When In at the Cd position (In_Cd) (7-fold site) in cadmium orthotellurate (P21/c) (8.33% In substitution) is calculated with PBE+D3(BJ), the calculated widest gap near the Fermi level is 0.619 eV and the calculated gap between filled and empty levels is 0.000 eV. When Al4Te2SeS (Pm) ((100) biaxial strain ε_∥ = +0.5%, ordered-cell indexing) is calculated with DFT (PBE), the calculated widest gap near the Fermi level is 1.461 eV and the calculated gap between filled and empty levels is 1.461 eV. In the lab, TiO2 (Pbcn) shows an optical gap of 3.18 eV (nanostructure, roughly, taken as an indirect gap, at an unstated temperature, by EELS and diffuse reflectance, on a nanocrystalline powder). When a neutral He interstitial in TiO2-II (Pbcn) (24-atom cell) is calculated with hybrid DFT (HSE06), the calculated widest gap near the Fermi level is 4.095 eV and the calculated gap between filled and empty levels is 4.095 eV. We ran B3LYP on In at the Si position (In_Si) in SnSiO4 (Cmmm) (1-in-4 replacement) and found that its calculated widest gap near the Fermi level is 3.059 eV and its calculated gap between filled and empty levels is 0.000 eV. When Cu substituting for Mg in Mg3ZnO4 (Pm-3m) (1 in 12) is calculated with B3LYP (remark: doubtful), the calculated widest gap near the Fermi level is 3.005 eV. When Bi at the Te position (Bi_Te) (site 3 of 3) in Zn4SeTe3 (R3m) (1-in-12 replacement) is calculated with LAK (remark: doubtful: the moment doesn't fit the electron count, so bands are partly filled on this k-mesh), the calculated widest gap near the Fermi level is 0.464 eV and the calculated gap between filled and empty levels is 0.000 eV. When a neutral Al vacancy (V_Al) (site 2 of 2) in PbAl2SnO6 (R3) (periodic cell with 40 atoms) is calculated with DFT (r2SCAN), the calculated widest gap near the Fermi level is 1.222 eV and the calculated gap between filled and empty levels is 0.000 eV. When Zn at the In position (Zn_In) in AlIn2GaO6 (P-6m2) (1-in-6 replacement) is calculated with hybrid DFT (HSE06), the calculated widest gap near the Fermi level is 2.889 eV, the calculated gap between filled and empty levels is 0.000 eV, the net spin moment of the cell is 1 μB and the largest spin moment on one atom is 0.121 μB. When N at the O position (N_O) (3-fold site) in orthorhombic barium orthosilicate (Pnma) (1-in-16 replacement) is calculated with DFT (PBE), the calculated widest gap near the Fermi level is 3.201 eV and the calculated gap between filled and empty levels is 0.458 eV. We ran HSE06@PBE on a neutral In vacancy (V_In) in HgAlInS2Se2 (C2) (periodic cell with 35 atoms) (remark: doubtful) and found that its calculated widest gap near the Fermi level is 1.355 eV. When Ge substituting for In in InAlPAs (R3m) (1 in 7) is calculated with PBEsol+D3(BJ), the calculated widest gap near the Fermi level is 0.897 eV and the calculated gap between filled and empty levels is 0.000 eV. We ran hybrid DFT (HSE06) on a neutral Sr interstitial in Ba3SrS4 (Pm-3m) (32-atom cell) and found that its calculated widest gap near the Fermi level is 2.794 eV, its net spin moment of the cell is 2 μB and its largest spin moment on one atom is 0.057 μB. When GaAlAsSb (R3m) is calculated with HSE06@PBE, the calculated widest gap near the Fermi level is 0.818 eV and the calculated gap between filled and empty levels is 0.818 eV. When a neutral S vacancy (V_S) in CdZn3SSe3 (R3m) (periodic cell with 32 atoms) is calculated with PBE+D4, the calculated widest gap near the Fermi level is 1.867 eV and the calculated gap between filled and empty levels is 1.867 eV. In the lab, Al0.5Ga1.5O3 (alloy, monoclinic beta, C2/m) shows a band gap of 5.15 eV (film, XPS energy loss onset). We ran HSE06@PBE on Ga3AlO6 (Cm) and found that its calculated widest gap near the Fermi level is 4.537 eV and its calculated gap between filled and empty levels is 4.537 eV. We ran PBEsol+D3 on Sb substituting for Te (site 4 of 4) in a sheet of Ga3Te2Se (1 in 12) and found that its calculated widest gap near the Fermi level is 1.433 eV and its calculated gap between filled and empty levels is 0.000 eV. When Mg2ZnS3 (P-3m1) is calculated with hybrid DFT (HSE06), the calculated widest gap near the Fermi level is 2.705 eV and the calculated gap between filled and empty levels is 2.705 eV. We ran vdW-DF2 on Se substituting for F (site 3 of 3) in Ba2HF3 (R3m) (1 in 12) and found that its calculated widest gap near the Fermi level is 3.702 eV and its calculated gap between filled and empty levels is 0.000 eV. When Li4BaSe2I2 (P4/mmm) is calculated with DFT (PBE), the calculated widest gap near the Fermi level is 1.465 eV and the calculated gap between filled and empty levels is 1.465 eV. Experiment gives undoped LaGaO3 (orthorhombic perovskite, Pnma) a band gap of 4.4 eV. We ran r2SCAN0 on Ti at the La position (Ti_La) in lanthanum gallate (Imma) (1-in-6 replacement) (remark: doubtful) and found that its calculated widest gap near the Fermi level is 4.317 eV. Experimentally, LaOI (P4/nmm) has a band gap of 4.82 eV (powder, diffuse reflectance). When LaOI (P4/nmm) is calculated with PW91, the calculated widest gap near the Fermi level is 3.244 eV and the calculated gap between filled and empty levels is 3.244 eV. We ran hybrid DFT (HSE06) on Ag substituting for Ca (site 1 of 3) in CaZnO2 (P3m1) (1 in 12) and found that its calculated widest gap near the Fermi level is 2.013 eV, its calculated gap between filled and empty levels is 0.000 eV, its net spin moment of the cell is 1 μB and its largest spin moment on one atom is 0.303 μB. When CsGdCdTe3 (Cmcm) is calculated with DFT (r2SCAN), the calculated widest gap near the Fermi level is 1.609 eV and the calculated gap between filled and empty levels is 1.609 eV. We ran PBE0 on B2AlAsSb2 (P3m1) and found that its calculated widest gap near the Fermi level is 1.971 eV and its calculated gap between filled and empty levels is 1.971 eV. When N at the O position (N_O) (site 3 of 4) in LaScSi2O7 (C2) (14.3% N substitution) is calculated with hybrid DFT (HSE06) (remark: doubtful), the calculated widest gap near the Fermi level is 2.755 eV. We ran HSE06@PBE on a neutral Mg-on-Ge antisite (Mg_Ge) in MgGe2Br6 (P-3m1) (periodic cell with 36 atoms) and found that its calculated widest gap near the Fermi level is 3.300 eV and its calculated gap between filled and empty levels is 3.300 eV. We ran HSE06@PBE on a neutral S vacancy (V_S) (site 2 of 3) in Zn4S3Se (P3m1) (periodic cell with 32 atoms) and found that its calculated widest gap near the Fermi level is 2.193 eV and its calculated gap between filled and empty levels is 2.193 eV. We ran hybrid DFT (HSE06) on a neutral Sc vacancy (V_Sc) in MgScGaO4 (R3m) (periodic cell with 28 atoms) and found that its calculated widest gap near the Fermi level is 2.537 eV, its calculated gap between filled and empty levels is 0.171 eV, its net spin moment of the cell is 3 μB and its largest spin moment on one atom is 0.657 μB. When a neutral N vacancy (5-fold site) in NaSi2N3 (Cm) (36-atom cell) is calculated with DFT (PBEsol) (remark: doubtful: it relaxed to a cell whose proportions differ from the given one's by over 8%), the calculated widest gap near the Fermi level is 1.786 eV and the calculated gap between filled and empty levels is 0.578 eV. We ran DFT (PBE) on a neutral Al vacancy (V_Al) in MgScAlO4 (R3m) (periodic cell with 28 atoms) and found that its calculated widest gap near the Fermi level is 3.843 eV and its calculated gap between filled and empty levels is 0.000 eV. In experiments on undoped SiO2 (hexagonal, P3121), the band gap is 8.9 eV (direct). We ran DFT (LDA) on a neutral Si vacancy (site 3 of 4) in SiO2 (P1) (24-atom cell) and found that its calculated widest gap near the Fermi level is 3.409 eV and its calculated gap between filled and empty levels is 0.172 eV. As measured, undoped YPtSb (F-43m) has a band gap of 0.16 eV (high-temperature resistivity). We ran DFT (r2SCAN) on Ge at the Sb position (Ge_Sb) in yttrium platinum antimonide (F-43m) (25% Ge substitution) and found that its calculated widest gap near the Fermi level is 0.463 eV and its calculated gap between filled and empty levels is 0.000 eV.